Computed values

KNaCdTe₂ [I4̄m2, tetragonal] | r²SCAN | cell volume per atom: 34 Å^3/atom
MgHfSb [P4/nmm, tetragonal] | PET-OMAD-S (machine-learned potential) (remark: without LO-TO splitting) | highest optical phonon frequency at Γ: 235 cm^-1
Ca4Se2BrCl3 [Cm] | PET-OMAD-S+D3(BJ) (machine-learned potential) (remark: without LO-TO splitting) | highest optical phonon frequency at Γ: 275 cm^-1
ZrC₂ [P6/mmm, hexagonal] | LDA | mean density of states in a window of roughly ±0.2 eV centred on EF: 0.277 states/eV per atom | average vF: 9.015 10⁵ m/s
HfZrMoN₃ [P6̄m2, hexagonal] | PBEsol (remark: doubtful) | phonon contribution to the basal-plane electrical resistivity at 300 K: 135.1 micro-ohm cm | c-axis resistivity due to electron-phonon scattering at 300 K: 171.2 micro-ohm cm | electron-phonon coupling constant λ: 1.452 | electron MFP at 300 K: 1.303 nm
Zr₄S₅Se₃ [Pm, monoclinic] | r2SCAN+D3(BJ) | cell volume per atom: 24 Å^3/atom
KB₂BiO₆ [R3̄, rhombohedral] | TASK | computed band gap: 2.4 eV
VNb [Fd3̄m, cubic] | LDA | bulk modulus K: 198 GPa; vs measured: VNb (alloy, Im-3m): bulk modulus 153.8 GPa (from elastic constants measured by in-situ neutron diffraction)
Mg₂BiN₃ [Cmc2₁, orthorhombic] | PBEsol | cell volume per atom: 14 Å^3/atom
Fr₂AgScBr₂Cl₄ [I4/mmm, tetragonal] | PET-MAD-S 1.6 (machine-learned potential) | cell volume per atom: 31 Å^3/atom
Mg₃Zr [P6̄m2, hexagonal] | HSE06 | cell volume per atom: 22 Å^3/atom
V₂MnRu₃ [P4/mmm, tetragonal] | PET-OMat-S (machine-learned potential) (remark: not the ground state) | cell volume per atom: 14 Å^3/atom
Lu₂NiZn [Fm3̄m, cubic] | optB88-vdW | cell volume per atom: 19 Å^3/atom
WNbGe₂Si₂ [Cm, monoclinic] | PBEsol | wavenumber of the lowest-lying optical phonon at the Brillouin zone centre (negative if imaginary): 151.4 cm^-1 | electron-phonon coupling constant λ: 0.230 | electron MFP at 300 K: 11.92 nm
LaGe₂NbO₈ [I4̄m2, tetragonal] | PBEsol | bulk modulus K: 173 GPa
Pt₂CuAl [Fm3̄m, cubic] | PBEsol | wavenumber of the lowest-lying optical phonon at the Brillouin zone centre (negative if imaginary): 112.8 cm^-1
SrLa₂AlN [P4/mmm, tetragonal] | PBEsol | wavenumber of the lowest-lying optical phonon at the Brillouin zone centre (negative if imaginary): 31.36 cm^-1
ZnAl₂Te₄ [P4̄2m, tetragonal] | LDA | computed band gap: 1.4 eV
ZrTa3SiGe3Te4 [Cm] | rVV10 | E_form: -0.3 eV atom⁻¹
Cd₃Sn₃S₂Se₄ [P3̄m1, trigonal], same cell size and shape as Pb₃Sn₃S₂Se₄ | PET-OMAD-S (machine-learned potential) (remark: without LO-TO splitting) | highest optical phonon frequency at Γ: 181 cm^-1
Ca₂Co₃Au [R3̄m, rhombohedral] | LDA | mean density of states in a window of roughly ±0.2 eV centred on EF: 0.956 states/eV per atom | spin polarisation of the electronic states near the Fermi level: -42.07 % | maximum local spin moment: 1.157 μ_B
SrMgAg₂AlIn [C2/m, monoclinic] | PBEsol | polycrystalline P-wave velocity: 3.974 km/s | isotropic aggregate VS: 2.189 km/s | elastic-constant Debye temperature TD: 255.5 K
PtAg₃ [C2/m, monoclinic] | EAM (force field) | cell volume per atom: 16 Å^3/atom
Co₂NiAl₃ [P4/mmm, tetragonal] | mBEEF | E_form: -0.7 eV atom⁻¹